RbMgH₂F in P4/mmm, +2.25% axial strain along [110] at fixed cross-section
functional: SOGGA11
remark: without LO-TO splitting
maximum zone-center phonon frequency (no LO-TO splitting): 804 cm-1

Ca₂NI in P6₃/mmc
functional: GGA-PBEsol
remark: without LO-TO splitting
maximum zone-center phonon frequency (no LO-TO splitting): 463 cm-1

MgCd2Zn2Se5 in I-4m2, on the lattice of MgHg2Zn2Se5
functional: HSE
remark: without LO-TO splitting
maximum zone-center phonon frequency (no LO-TO splitting): 316 cm-1

VNi₆Cd in P4/mmm
functional: PET-OMat-S (machine-learned potential)
remark: without LO-TO splitting
maximum zone-center phonon frequency (no LO-TO splitting): 285 cm-1

GdCuO₂ in P6₃/mmc
functional: GGA-PBEsol
remark: without LO-TO splitting
maximum zone-center phonon frequency (no LO-TO splitting): 721 cm-1

CuAs₃O₈ in C2/m
functional: SevenNet-0 (machine-learned potential)
remark: without LO-TO splitting
maximum zone-center phonon frequency (no LO-TO splitting): 863 cm-1

cuprite Cu₂O, at 4 gigapascals
functional: GGA-PBEsol
remark: without LO-TO splitting
maximum zone-center phonon frequency (no LO-TO splitting): 683 cm-1
experiment: Cu2O (cuprite, Pn-3m) at ambient pressure: highest zone-centre phonon = 605 cm⁻¹ (single crystal, infrared reflectance with Kramers-Kronig transformation)

La₂AgIn₃ in P3m1, at 6 gigapascals
functional: GGA-PBEsol
remark: without LO-TO splitting
maximum zone-center phonon frequency (no LO-TO splitting): 177 cm-1

Sc₂ZnIn in P4/mmm, strained +2.25% in shear between [100] and [001]
functional: HSE
remark: without LO-TO splitting
maximum zone-center phonon frequency (no LO-TO splitting): 227 cm-1

TiNbAl in P6₃/mmc
functional: GGA-PBEsol
remark: without LO-TO splitting
maximum zone-center phonon frequency (no LO-TO splitting): 361 cm-1

4H-ZnS, -2% uniaxial strain parallel to [112̄0]
functional: GGA-PBEsol
remark: without LO-TO splitting
maximum zone-center phonon frequency (no LO-TO splitting): 340 cm-1
experiment: unstrained ZnS (F-43m): highest zone-centre phonon = 277.5 cm⁻¹ (16 K, Raman scattering)

B₇P₂As₃Sb₂ in R3m, +3.6% (112̄0) biaxial strain, out-of-plane dimension fixed
functional: PET-MAD-S 1.6 (machine-learned potential)
remark: without LO-TO splitting
maximum zone-center phonon frequency (no LO-TO splitting): 711 cm-1

AgZn₂AlTe₄ in I4̄2m, at 1.5 gigapascals
functional: HSEsol
remark: without LO-TO splitting
maximum zone-center phonon frequency (no LO-TO splitting): 333 cm-1

LuAsTe in P4/nmm
functional: MACE-MPA-0 (machine-learned potential)
remark: without LO-TO splitting
maximum zone-center phonon frequency (no LO-TO splitting): 143 cm-1

ZnGeN₂ in P6₃/mmc
functional: PET-OMat-S (machine-learned potential)
remark: without LO-TO splitting
maximum zone-center phonon frequency (no LO-TO splitting): 894 cm-1
experiment: ZnGeN2 (Pna21): highest zone-centre phonon = 785.9 cm⁻¹ (single crystal, polarized micro-Raman)

Sc₂SnSe in R3̄m, in the unit cell of Sc₂GeSe
functional: LDA
remark: without LO-TO splitting
maximum zone-center phonon frequency (no LO-TO splitting): 300 cm-1